According to HSE06 hybrid DFT, CdZnSe2 in P3m1 has a calculated Eg^dir of 1.494 eV. When CdZnSe2 (alloy, F-43m) is measured, the band gap is 2.1 eV (experimental value quoted from Adachi's 2009 compilation).

According to HSE06@PBE, bismuth antimonate (BiSbO4) in P21/c, no. 14 (-4.5% (001) biaxial strain, out-of-plane dimension fixed) has a calculated Eg^dir of 2.901 eV.

At the HSE06@PBE level, ordered Hf0.5Zr0.5SSe in P-3m1, no. 164 (+2% uniaxial strain parallel to [1-100]) shows a calculated Eg^dir of 1.609 eV.

According to HSE06 hybrid DFT, ordered InP0.5As0.5 in P-4m2, no. 115 (+1% uniaxial strain parallel to [001]) has a calculated Eg^dir of 0.671 eV.

According to DFT (PBEsol), Rb2Au2Ti2PN3 in Fmm2, no. 42 has a calculated Eg^dir of 0.850 eV.

According to HSE06@PBE, yttrium orthotantalate (YTaO4) in P21, no. 4 (+1% (010) biaxial strain, out-of-plane dimension fixed) has a calculated Eg^dir of 5.287 eV. Experiment gives unstrained YTaO4 (C2/c) a band gap of 5.0 eV (transmittance).

At the HSE06@PBE level, YLuSi2O7 in C2 (+1.5% uniaxial strain along [010]) shows a calculated Eg^dir of 6.723 eV.

At the LAK level, SrH2 in P42/mnm shows a calculated Eg^dir of 2.804 eV.

According to DFT (PBE), ordered InGa0.5Al0.5O3 in Cm, no. 8 has a calculated Eg^dir of 1.948 eV.

According to GLLB-SC, rhombohedral sodium metaniobate in R3c, no. 161 (-1.5% uniaxial strain parallel to [0001]) has a calculated Eg^dir of 5.066 eV. In experiments on unstrained NaNbO3 (Pbcm), the smallest direct gap is 4.45 eV (295 K, spectroscopic ellipsometry).

At the optB88-vdW level, cubic hafnium(IV) oxide in Fm-3m, no. 225 shows a calculated Eg^dir of 3.808 eV. Measurements on HfO2 (monoclinic, P21/c) find a smallest direct gap of 5.61 eV (powder, 300 K, diffuse reflectance).

At the HSE06@PBE level, ordered Ga0.5Al0.5Sb in R3m, no. 160 (-3% (0001) biaxial strain, out-of-plane dimension fixed) shows a calculated Eg^dir of 1.514 eV.

At the PBE0 level, rock-salt SrSe in Fm-3m (+1% biaxial strain in the (001) plane) shows a calculated Eg^dir of 4.488 eV. In the lab, unstrained SrSe (NaCl structure, Fm-3m) shows a smallest direct gap of 4.47 eV (2 K, at X).

At the GW (G₀W₀@LDA) level, zinc monoselenide (ZnSe) in F-43m, no. 216 (fixed ZnS cell) shows a calculated Eg^dir of 2.627 eV. Measurements on unstrained ZnSe (F-43m) find a band gap of 2.8 eV (bulk).

According to HSE06@PBE, AsB3O6 in C2 has a calculated Eg^dir of 6.521 eV.

According to PBE+D3(BJ), ordered W0.5Mo0.5S1.5Te0.5 in P3m1, no. 156 (-4.5% (0001) biaxial strain, out-of-plane dimension fixed) has a calculated Eg^dir of 0.864 eV.